Calculated properties

Crystal; Symmetry; System; Functional; Remark; Result; experimental value
tetragonal CoLi2S4Sn; I-42m, No. 121; -; PET-OMat-S (machine-learned potential); -; volume 21.0 Å^3/atom; CoLi2S4Sn (Pc): volume 21.15 Å³/atom (296 K, diffraction)
layered hexagonal MgMoN2; -; [0001] axis strained uniaxially by -1%; BEEF-vdW; -; "elastic strain energy 1.584 meV atom⁻¹; tension-positive uniaxial stress -4.975 GPa"; -
tetragonal AlLa3; I4/mmm, No. 139; -; HSE06; doubtful: it includes the strain energy of another functional's geometry; ΔEf -0.17 eV atom⁻¹; -
trigonal Au3In2Ni; P-3m1, No. 164; -; SCAN+rVV10; -; ΔEf -0.10 eV atom⁻¹; -